Q: What does PBEsol+DMFT give for Ti₃Zr₃Si₂P (space group #189)?
A: The largest persistent d-electron local moment in the paramagnet is 0.000 Bohr magnetons, the maximum instantaneous local moment of a d shell is 1.627 Bohr magnetons and the ratio of the quasiparticle effective mass to the band mass is 1.096.

Task: estimate the DFT-LDA result for Mg2Sc2Ni (space group I4/mmm) (-2% biaxial strain in the (001) plane).
Answer: calculated VBM–CBM gap 0.00 eV

Task: estimate the r²SCAN result for Al₅P₃As₂ (space group #119).
Answer: elastic constant C13 62.64 GPa, elastic constant C33 129.3 GPa, elastic constant C44 63.82 GPa, Poisson's ratio νH in the Hill approximation 0.257, theoretical Vickers hardness (Hv, empirical model) 7.454 GPa and polycrystalline longitudinal elastic wave velocity vl 7.175 km/s

Task: estimate the r²SCAN result for WMgO₄ (space group #63).
Answer: bulk elastic modulus 66 GPa
In the lab, WMgO4 (wolframite, P2/c) shows a bulk modulus of 160 GPa (powder, high-pressure x-ray diffraction).

Q: What does r2SCAN+rVV10 give for InCsBr₃ (space group #44)?
A: The calculated min. direct gap is 3.082 eV.

Task: estimate the WC result for GaHf₄P (space group #97).
Answer: formation enthalpy -0.78 eV atom⁻¹

Task: estimate the PBEsol+D3 result for B₂PSb (space group #160).
Answer: calculated min. direct gap 1.580 eV

Task: estimate the GGA-PBEsol result for ZnCu₂SiSSe₃ (space group #8) ((001)-plane biaxial strain: +1.6%, cell clamped out of plane).
Answer: lowest zone-center optical phonon frequency (negative if imaginary) 66.64 1/cm

Task: estimate the HSE result for Fe₃Si (space group #225) (under uniaxial strain of -2.4% in the [001] direction, other dimensions fixed) (remark: doubtful).
Answer: lowest zone-center optical phonon frequency (negative if imaginary) 234.3 1/cm

Task: estimate the r²SCAN result for TaTi₇C₄ (space group #160).
Answer: near-Fermi-level density of states (DOS, window half-width ≈ 0.4 eV) 0.538 states/eV per atom

Q: What does vdW-DF2 give for In₂Ca₂S₅ (space group #164)?
A: The bulk elastic modulus is 34 GPa.

Q: What does HSE give for Al₉Y₂Sr (space group #166)?
A: The near-Fermi-level density of states (DOS, window half-width ≈ 0.4 eV) is 0.382 states/eV per atom.

Q: What does WC give for AgSbS (space group #31)?
A: The near-Fermi-level density of states (DOS, window half-width ≈ 0.2 eV) is 0.331 states/eV per atom.

Task: estimate the SG4 result for Cd₂Ge₂AsP₃ (space group #5) (+2% uniaxial deformation along [100]).
Answer: E_strain 1.997 meV atom⁻¹ and uniaxial stress (+ tensile, − compressive) 1.465 GPa

Task: estimate the r²SCAN result for Ca₃BaS₄ (space group #65) (strained +1.5% in shear between [001] and [100]).
Answer: lowest zone-center optical phonon frequency (negative if imaginary) 89.93 1/cm, mean electronic dielectric constant ε∞ 4.588 and zero-frequency electronic refractive index (directional average) 2.142

Task: estimate the GGA-PBEsol result for α-WB (space group #141).
Answer: resistivity ρ at 300 K 15.3 uOhm cm
In experiments on WB (β, orthorhombic Bf CrB-type, Cmcm), the resistivity is 25 μΩ cm.